Simulation summary

Within r²SCAN, delafossite AlAgO2 (space group #166) (applied [0001]–[11-20] shear of +3%) (remark: without LO-TO splitting) is found to have a highest phonon wavenumber at q = 0 (without LO–TO splitting) of 712 1/cm. Experiment gives unstrained AlAgO2 (3-layer polytype, R-3m) a highest zone-centre phonon of 711 cm⁻¹ (powder, Raman).
Within GGA-PBEsol, Rh2PtNiAl4 (space group R-3m) (+3% shear strain between [1-100] and [0001]) (remark: without LO-TO splitting) is found to have a highest phonon wavenumber at q = 0 (without LO–TO splitting) of 342 1/cm.
Within r²SCAN, HgZn4SSe4 (space group R3m) (+1% biaxial strain in the (10-10) plane) (remark: without LO-TO splitting) is found to have a highest phonon wavenumber at q = 0 (without LO–TO splitting) of 311 1/cm.
MnTe (space group P42/mnm) was studied in SevenNet-0 (machine-learned potential) (remark: not the ground state; without LO-TO splitting), where its highest phonon wavenumber at q = 0 (without LO–TO splitting) equals 181 1/cm. In the lab, MnTe (F-43m) shows a highest zone-centre phonon of 190 cm⁻¹ (film, 17 K, Raman scattering).
Na2CaSnSTe3 (space group Cm) was studied in PET-OMat-S (machine-learned potential) (remark: without LO-TO splitting), where its highest phonon wavenumber at q = 0 (without LO–TO splitting) equals 295 1/cm.
Within HISS, Sc2NiAl (space group Pmm2) (remark: without LO-TO splitting) is found to have a highest phonon wavenumber at q = 0 (without LO–TO splitting) of 383 1/cm.
Within GGA-PBEsol, SnNiO3 (space group #161) (remark: not the ground state; without LO-TO splitting) is found to have a highest phonon wavenumber at q = 0 (without LO–TO splitting) of 647 1/cm.
Within PET-OMAD-S (machine-learned potential), Cu3SbS4 (space group #215) (in the Cu3AsS4 lattice) (remark: without LO-TO splitting) is found to have a highest phonon wavenumber at q = 0 (without LO–TO splitting) of 334 1/cm. As measured, Cu3SbS4 (I-42m) has a highest zone-centre phonon of 340 cm⁻¹ (nanostructure, micro-Raman).
Within r²SCAN, ZrRuFePb (space group F-43m) (on the lattice of ZrRuFeSn) (remark: without LO-TO splitting) is found to have a highest phonon wavenumber at q = 0 (without LO–TO splitting) of 228 1/cm.
NbTaN2 (space group #174) was studied in PET-OMat-S (machine-learned potential) (remark: without LO-TO splitting), where its highest phonon wavenumber at q = 0 (without LO–TO splitting) equals 670 1/cm.
Within r²SCAN+D4, KCl2 (space group I4/mmm) (remark: without LO-TO splitting) is found to have a highest phonon wavenumber at q = 0 (without LO–TO splitting) of 374 1/cm.
Within GGA-PBEsol, Pt2Zr3HfN2 (space group #156) (remark: without LO-TO splitting) is found to have a highest phonon wavenumber at q = 0 (without LO–TO splitting) of 501 1/cm.
Within GGA-PBEsol, LaBa3O4 (space group #12) (-4.5% biaxial strain parallel to (001), zero out-of-plane strain) (remark: without LO-TO splitting) is found to have a highest phonon wavenumber at q = 0 (without LO–TO splitting) of 416 1/cm.
AuPd2V (space group #123) (+1.5% [100] uniaxial strain) was studied in r²SCAN (remark: without LO-TO splitting), where its highest phonon wavenumber at q = 0 (without LO–TO splitting) equals 268 1/cm.
Within r²SCAN, Sr2CaIn3Bi6 (space group C2/m) (+4.5% shear strain between [001] and [010]) (remark: without LO-TO splitting) is found to have a highest phonon wavenumber at q = 0 (without LO–TO splitting) of 155 1/cm.
Within r²SCAN, Mg3BeSeTe3 (space group #156) (remark: without LO-TO splitting) is found to have a highest phonon wavenumber at q = 0 (without LO–TO splitting) of 453 1/cm.